DFT results

KTlIn2ICl3 (space group Pm)
functional: LDA
computed E_g (direct): 2.018 eV

Sr2B2SiO7 (space group P-421m)
functional: DD-r2SCANH
computed E_g (direct): 8.762 eV

tetragonal perovskite SrZrO3
functional: DD-r2SCANH
computed E_g (direct): 6.096 eV

orthorhombic GeSe, -1.5% [010] uniaxial strain
functional: GW (G0W0 from r2SCAN)
computed E_g (direct): 1.246 eV
measured: unstrained GeSe (Pnma): smallest direct gap = 1.15 eV (single crystal, room-temperature absorption)

Na2CdCl4 (space group C2/m)
functional: HSE06
computed E_g (direct): 5.208 eV

stannite-type Cu2HgGeS4, biaxially strained by -2% in the (110) plane
functional: HSE06
computed E_g (direct): 1.151 eV
E(ε) − E(0): 6.778 meV per atom
avg. in-plane stress (+ = tension): -2.730 GPa
measured: unstrained Cu2HgGeS4 (high-temperature orthorhombic, Pmn21): band gap = 1.6 eV

ZrPt2Se6 (space group C2/m), biaxially strained by +2.4% in the (001) plane, cell otherwise fixed
functional: PBEsol0
computed E_g (direct): 1.920 eV

FrKLuAgCl6 (space group F-43m)
functional: TM
computed E_g (direct): 4.053 eV

monoclinic benzene (C6H6) (space group P21/c), biaxially strained by -1.5% in the (001) plane
functional: HSE06+D3
computed E_g (direct): 5.482 eV
E(ε) − E(0): 0.334 meV per atom
avg. in-plane stress (+ = tension): -0.186 GPa

La4Ti3O12 (space group R-3), biaxially strained by -3% in the (11-20) plane, cell otherwise fixed
functional: HSE06
computed E_g (direct): 4.379 eV
measured: unstrained La4Ti3O12 (R-3): band gap = 3.95 eV (powder, diffuse reflectance onset)

CsSbN2 (space group Fd-3m), P = 2 GPa
functional: LC-ωPBE
computed E_g (direct): 7.429 eV

MgMoN2 (space group P63/mmc), +0.5% uniaxial strain along [11-20]
functional: HSE06
computed E_g (direct): 2.411 eV
hole effective mass (harmonic mean over directions): 0.408 m_e
E(ε) − E(0): 0.380 meV per atom
σ (uniaxial, tension positive): 2.695 GPa